{"formula": "O3-type sodium chromium disulfide", "sg": "R-3m", "xc": "DFT (PBEsol)", "lattice constant a [Å]": 3.539, "lattice constant c [Å]": 19.25, "observed": "a = 3.549 Å (α-NaFeO2 type, hexagonal axes)"}
{"formula": "ZrSiC2", "sg": "P3m1", "xc": "DFT (PBE)", "lattice constant a [Å]": 3.324, "lattice constant c [Å]": 16.86}
{"formula": "Mg2AlNbO6", "sg": "R3", "case": "Si_Al defect, 1 in every 4 substituted", "xc": "DFT-LDA", "lattice constant a [Å]": 5.005, "lattice constant c [Å]": 13.62, "mean distance from the doped site to its 6 nearest neighbours [Å]": 1.818, "change in volume per atom [%]": -0.567}
{"formula": "HfTiS2Se2", "case": "Cl_S defect in a sheet, 1 in every 12 substituted", "xc": "r2SCAN meta-GGA", "lattice constant a [Å]": 3.606, "lattice constant b [Å]": 6.257, "height between the outermost atoms [Å]": 3.123, "mean distance from the doped site to its 3 nearest neighbours [Å]": 2.672, "change in area per atom [%]": 0.061}
{"formula": "MgCdSSe", "sg": "P3m1", "xc": "DFT (PBEsol)", "lattice constant a [Å]": 4.170, "lattice constant c [Å]": 6.733}
{"formula": "manganese pyrovanadate", "sg": "C2/m", "case": "F_O defect (4-fold site), 1 in every 21 substituted", "xc": "DFT (PBEsol)", "lattice constant a [Å]": 6.247, "lattice constant b [Å]": 8.675, "lattice constant c [Å]": 5.042, "mean distance from the doped site to its nearest neighbour [Å]": 1.924, "change in volume per atom [%]": 1.458}
{"formula": "aluminum", "sg": "Fm-3m", "xc": "DFT (PBEsol)", "lattice constant a [Å]": 4.015, "density [g/cm³]": 2.770, "mean distance to the nearest neighbour [Å]": 2.839, "shortest distance between two atoms [Å]": 2.839, "observed": "a = 4.04 Å, density 2.6989 g/cm³ (face-centered cubic)"}
{"formula": "KNaTa2O6", "sg": "P4/mmm", "xc": "DFT (PBEsol)", "lattice constant a [Å]": 3.965, "lattice constant c [Å]": 7.928}
{"formula": "SmCd", "sg": "Pm-3m", "xc": "DFT (PBE)", "lattice constant a [Å]": 3.905, "density [g/cm³]": 7.329, "mean distance to the nearest neighbour [Å]": 3.382, "shortest distance between two atoms [Å]": 3.382, "observed": "a = 3.779 Å (CsCl type, 298 K)"}
{"formula": "nickel disilicide", "sg": "R-3m", "case": "-2% biaxial strain in the (111) plane", "xc": "DFT (PBE)", "lattice constant a [Å]": 3.772, "lattice constant c [Å]": 9.594}
{"formula": "Li2AuP", "sg": "P63/mmc", "case": "Zn_Li defect, 1 in every 16 substituted", "xc": "DFT (PBE)", "lattice constant a [Å]": 4.303, "lattice constant c [Å]": 7.784, "mean distance from the doped site to its 11 nearest neighbours [Å]": 2.749, "change in volume per atom [%]": 0.299}
{"formula": "MnZnO3", "sg": "R32", "xc": "DFT (PBEsol)", "lattice constant a [Å]": 4.999, "lattice constant c [Å]": 13.24}
{"formula": "HfZrTiN3", "sg": "P3m1", "case": "Mo_Ti defect, biaxial ε_∥ = +3% on (0001), doping level 1/4", "xc": "DFT (PBEsol)", "lattice constant a [Å]": 3.230, "lattice constant c [Å]": 7.442, "mean distance from the doped site to its 6 nearest neighbours [Å]": 2.247, "change in volume per atom [%]": -0.264}
{"formula": "tetragonal WSi2", "sg": "I4/mmm", "case": "Ge substituting for Si, 1 in 18", "xc": "DFT (PBEsol)", "lattice constant a [Å]": 3.211, "lattice constant c [Å]": 7.837, "mean distance from the doped site to its 10 nearest neighbours [Å]": 2.639, "change in volume per atom [%]": 0.637}
{"formula": "InGaSSe", "sg": "R3m", "xc": "PBE+D3(BJ)", "lattice constant a [Å]": 3.804, "lattice constant c [Å]": 24.01, "density [g/cm³]": 4.895, "mean distance to the nearest neighbour [Å]": 2.512, "mean spacing of the layers [Å]": 8.003}
{"formula": "CuBi2LaSe5", "sg": "P3m1", "case": "Sb_Se defect (site 5 of 5), 1 in every 20 substituted", "xc": "PBE+D3(BJ)", "lattice constant a [Å]": 4.186, "lattice constant c [Å]": 15.91, "mean distance from the doped site to its 3 nearest neighbours [Å]": 2.996, "change in volume per atom [%]": -0.078}
{"formula": "Hg2ZnTe3", "sg": "P1", "case": "Sb_Te defect (site 5 of 6), 1 in every 12 substituted", "xc": "r2SCAN meta-GGA", "lattice constant a [Å]": 4.473, "lattice constant b [Å]": 7.889, "lattice constant c [Å]": 11.99, "mean distance from the doped site to its 4 nearest neighbours [Å]": 2.694, "change in volume per atom [%]": -0.584}
{"formula": "Co3GeSnS2", "sg": "R-3m", "case": "Li_Ge defect, 1 in every 4 substituted", "xc": "DFT (PBEsol)", "lattice constant a [Å]": 5.156, "lattice constant c [Å]": 12.91, "mean distance from the doped site to its 8 nearest neighbours [Å]": 2.741, "change in volume per atom [%]": 1.102}
{"formula": "Bi2Se", "sg": "P-3m1", "case": "Fe_Bi defect (site 3 of 4), dopant: Fe, 12.5%", "xc": "rev-vdW-DF2", "lattice constant a [Å]": 4.038, "lattice constant c [Å]": 24.08, "mean distance from the doped site to its 6 nearest neighbours [Å]": 2.745, "change in volume per atom [%]": -8.932}
{"formula": "SiGe", "sg": "P3m1", "case": "Sb substituting for Ge (site 3 of 8), 4.17% Sb", "xc": "DFT (PBEsol)", "lattice constant a [Å]": 3.925, "lattice constant c [Å]": 25.78, "mean distance from the doped site to its 4 nearest neighbours [Å]": 2.618, "change in volume per atom [%]": 1.282}
{"formula": "Pb2SSe", "sg": "P4/mmm", "case": "As_S defect, dopant: As, 25%", "xc": "DFT (PBEsol)", "lattice constant a [Å]": 4.243, "lattice constant c [Å]": 5.993, "mean distance from the doped site to its 6 nearest neighbours [Å]": 2.988, "change in volume per atom [%]": -0.473}
{"formula": "Sn3SiGe4", "sg": "P-43m", "xc": "DFT (PBE)", "lattice constant a [Å]": 6.052}
{"formula": "Ti4GaC2Bi", "sg": "P-6m2", "xc": "DFT (PBE)", "lattice constant a [Å]": 3.186, "lattice constant c [Å]": 13.61}
{"formula": "LiBO2", "sg": "P21/c", "xc": "r2SCAN meta-GGA", "lattice constant a [Å]": 5.835, "lattice constant b [Å]": 4.357, "lattice constant c [Å]": 6.369, "density [g/cm³]": 2.261, "mean distance to the nearest neighbour [Å]": 1.494, "β of the conventional cell [°]": 115.5, "observed": "a = 5.853, b = 4.346 Å (monoclinic, infinite BO2 chains, single crystal, P2_1/c setting, single-crystal XRD, on the paper's own axes), density 2.223 g/cm³ (298 K)"}
{"formula": "Al2AsP", "sg": "P3m1", "case": "Ge substituting for P (site 2 of 2), 1 in 8", "xc": "DFT-LDA", "lattice constant a [Å]": 3.912, "lattice constant c [Å]": 12.96, "mean distance from the doped site to its 4 nearest neighbours [Å]": 2.438, "change in volume per atom [%]": 0.899}
{"formula": "Sc5InN6", "sg": "Cmmm", "case": "Mn substituting for Sc (site 1 of 3), 1 in 10", "xc": "r2SCAN meta-GGA", "lattice constant a [Å]": 4.532, "lattice constant b [Å]": 13.48, "lattice constant c [Å]": 4.530, "mean distance from the doped site to its 6 nearest neighbours [Å]": 2.216, "change in volume per atom [%]": -1.347}
{"formula": "Ta3Ga2", "sg": "P4/mbm", "xc": "DFT (PBEsol)", "lattice constant a [Å]": 6.856, "lattice constant c [Å]": 3.480, "density [g/cm³]": 13.85, "mean distance to the nearest neighbour [Å]": 2.560, "shortest distance between two atoms [Å]": 2.452}
{"formula": "Ga3Al3P2As4", "sg": "P3m1", "xc": "DFT (PBEsol)", "lattice constant a [Å]": 3.947, "lattice constant c [Å]": 19.51}
{"formula": "rutile-type silicon dioxide", "case": "F_O defect, dopant: F, 12.5%", "xc": "DFT (PBEsol)", "lattice constant a [Å]": 4.376, "lattice constant c [Å]": 2.751, "mean distance from the doped site to its 3 nearest neighbours [Å]": 1.994, "change in volume per atom [%]": 11.12}
{"formula": "Mg2Br3I", "sg": "P3m1", "case": "Au_Mg defect (next to 6 Br), 1 in every 8 substituted", "xc": "PBE+D3(BJ)", "lattice constant a [Å]": 3.909, "mean distance from the doped site to its 6 nearest neighbours [Å]": 2.773, "change in volume per atom [%]": 0.204}
{"formula": "Na3Ag2Cl5", "sg": "Immm", "xc": "DFT (PBEsol)", "lattice constant a [Å]": 3.933, "lattice constant b [Å]": 5.524, "lattice constant c [Å]": 19.43, "density [g/cm³]": 3.635, "mean distance to the nearest neighbour [Å]": 2.749, "shortest distance between two atoms [Å]": 2.738}
{"formula": "Hg3STe2", "sg": "P3m1", "xc": "DFT (PBEsol)", "lattice constant a [Å]": 4.465, "lattice constant c [Å]": 10.96, "density [g/cm³]": 7.798, "mean distance to the nearest neighbour [Å]": 2.683, "shortest distance between two atoms [Å]": 2.533}